Simulation summary

When Sr2TiNbO6 in P4/mmm, #123 (+2.4% biaxial strain in the (100) plane, other dimensions held) is calculated with DFT-PBEsol, the density of states within about 0.2 eV of the Fermi energy is 0.224 states/eV per atom, the strain energy E_s is 17.83 meV/atom and the average in-plane normal stress (+ tensile, − compressive) is 9.244 GPa.
We ran SevenNet-0+D3(BJ) (machine-learned potential) on Pb2ZrSnO6 in Cm, #8 (-1.2% biaxial strain in the (001) plane) and found that its volume per atom is 14 Å^3/atom.
When AuCuSn8 in C222, #21 (-2% uniaxial strain along [100]) is calculated with DFT-PBEsol, the cell length a is 6.308 Å.
We ran HSE03 on Li2SiO3 in Cmc2_1, #36 and found that its theoretical E_gap is 6.7 eV.
When NiFeCo in I4mm, #107 is calculated with MACE-MPA-0 (machine-learned potential), the single-crystal elastic constant C44 is 106.4 GPa, the Poisson's ratio (Hill) is 0.317, the longitudinal sound speed in the polycrystalline material is 5.619 km/s, the v_t (polycrystal) is 2.906 km/s and the elastic-constant Debye temperature T_D is 431.9 K. When NiFeCo (alloy, Fm-3m) is measured, the Poisson's ratio is 0.34 (isotropic average from single-crystal sound velocities).
We ran DFT-PBEsol on antiperovskite Sc3InC in Pm-3m, #221 and found that its B_0 is 106 GPa.
When HfTiCl8 in P2 (-1.5% uniaxial strain along [001]) is calculated with optB88-vdW, the strain energy E_s is 0.339 meV/atom and the uniaxial tensile stress (negative in compression) is -0.292 GPa.
We ran optB88-vdW on Ba2TiSnO6 in Amm2, #38 and found that its theoretical lowest direct band-gap energy E_dir is 2.149 eV.